Task: estimate the DFT-r2SCAN result for infinite-layer LaNiO2.
Answer: computed band gap Eg 0.0 eV

Task: estimate the r2SCAN+rVV10 result for LaBi5O9 (Cm).
Answer: computed band gap Eg 1.5 eV

Task: estimate the r2SCAN+rVV10 result for strontium nitride iodide (R-3m).
Answer: computed band gap Eg 2.2 eV

Q: What does r2SCAN+U give for CaMgNiF6 (P-31c)?
A: The computed band gap Eg is 5.5 eV.

In the lab, LaGaO3 (Pnma) shows a band gap of 4.4 eV.
Task: estimate the DFT-r2SCAN result for cubic lanthanum gallium oxide.
Answer: computed band gap Eg 3.9 eV

Q: What does DFT-r2SCAN give for CaReO4Cl·2H2O (Cmcm)?
A: The computed band gap Eg is 3.7 eV.

Q: What does r2SCAN+rVV10 give for EuAl2Se4 (Cccm)?
A: The computed band gap Eg is 1.1 eV.

As measured, AgBiOS (P4/nmm) has a band gap of 1.5 eV (tetragonal ZrSiCuAs type, powder, diffuse reflectance UV-Vis).
Q: What does DFT-r2SCAN give for AgBiOS (P4/nmm)?
A: The computed band gap Eg is 0.9 eV.

Task: estimate the DFT-r2SCAN result for wulfenite (lead molybdenum oxide) (I41/a).
Answer: computed band gap Eg 3.0 eV

Task: estimate the DFT-r2SCAN result for KNa2AuO2 (Pnnm).
Answer: computed band gap Eg 2.6 eV

Task: estimate the DFT-r2SCAN result for PdAsS (P213).
Answer: computed band gap Eg 0.0 eV

Q: What does DFT-r2SCAN give for SrY2F8 (C2/m)?
A: The computed band gap Eg is 7.9 eV.